Calculated properties

BaGaBO4 [Pnma] / evGW0@PBEsol / computed direct gap E_g,dir 5.816 eV
SiGeO4 [I-4, No. 82] / CAM-B3LYP / computed direct gap E_g,dir 9.980 eV / median of the energy distribution of optical transitions 17.55 eV
Ru2Ge3 [C2/c, No. 15] / LAK / computed direct gap E_g,dir 0.464 eV [experiment: Ru2Ge3 (tetragonal (high-temperature), P-4c2): band gap 0.34 eV (high-temperature phase, from resistivity, resistivity vs temperature)]
Na3Ba3As2Bi [P-62m], at 3 GPa / evGW0@r2SCAN / computed direct gap E_g,dir 1.514 eV
C16H10HgN4S4 [C2], at 2 GPa / HSE06+D3 / computed direct gap E_g,dir 3.357 eV
LiScSe2 [P3m1, No. 156] / HSE06 hybrid DFT / computed direct gap E_g,dir 3.143 eV / hole effective mass m_h* harmonically averaged over directions 0.397 m0
Zn3CdSe4 [Cm, No. 8] / HSE06 hybrid DFT / computed direct gap E_g,dir 2.016 eV [experiment: Zn3CdSe4 (alloy, F-43m): band gap 2.46 eV (film, 15 K, photoluminescence)]
KNaSe [P4/nmm, No. 129] / DFT-LDA / computed direct gap E_g,dir 1.841 eV
SiSe [C2/m, No. 12] / HSE06 hybrid DFT (remark: doubtful) / computed direct gap E_g,dir 1.083 eV
LiTaS3 [R3c, No. 161] / HSE06 hybrid DFT / computed direct gap E_g,dir 1.727 eV
C10H14O4Pt [P-1], at 4 GPa / HSE06+D3 / computed direct gap E_g,dir 3.464 eV
Mg2CuInS4 [I-42m, No. 121] / PBE0 / computed direct gap E_g,dir 3.163 eV
BaSrSe2O8 [P-3m1, No. 164] / HSE06 hybrid DFT / computed direct gap E_g,dir 6.019 eV
Y3NbO7 [Cmcm, No. 63], +1.6% biaxial strain in the (001) plane / evGW0@r2SCAN / computed direct gap E_g,dir 5.223 eV
AgC4N3 [Ima2] / B1WC / computed direct gap E_g,dir 4.681 eV / median of the energy distribution of optical transitions 8.246 eV
SiGe4 [R-3m, No. 166] / HSE06 hybrid DFT / computed direct gap E_g,dir 0.982 eV [experiment: Si0.2Ge0.8 (hexagonal (lonsdaleite, 2H) random alloy, P63/mmc): band gap 0.57 eV (nanostructure, 4 K, photoluminescence)]
Pb2Hg3SnS6 [P3m1, No. 156] / M06-SX (remark: doubtful: the gap is so narrow that the bands may be crossed or inverted) / computed direct gap E_g,dir 0.828 eV
BiSBr [Pnma, No. 62], on the lattice of BiSI / rev-vdW-DF2 / computed direct gap E_g,dir 1.844 eV [experiment: BiSBr (Pnma): smallest direct gap 2.25 eV (nanostructure, optical absorption)]
Na3LiS4 [Amm2, No. 38] / GGA-PBEsol / computed direct gap E_g,dir 1.792 eV
Cs2SiH6 [Fm-3m, No. 225], +2% uniaxial strain along [001] / HSE06 hybrid DFT / computed direct gap E_g,dir 3.715 eV / energy difference ΔE with respect to the unstrained lattice 0.379 meV/atom / uniaxial normal stress (compression negative) 0.427 GPa
CaHfN2 [I4_1/amd, No. 141] / HSE12s / computed direct gap E_g,dir 1.198 eV / hole effective mass m_h* harmonically averaged over directions 0.414 m0
Fr4Mg2TeSe3 [Cm, No. 8] / HSE06 hybrid DFT / computed direct gap E_g,dir 2.878 eV
K2HgSiSe4 [I-42m, No. 121] / HSE12 / computed direct gap E_g,dir 3.249 eV / hole effective mass m_h* harmonically averaged over directions 1.103 m0
Pb2HgO2Cl2 [C2/m], +1.2% biaxial strain in the (010) plane / DSH / computed direct gap E_g,dir 4.117 eV / median of the energy distribution of optical transitions 8.056 eV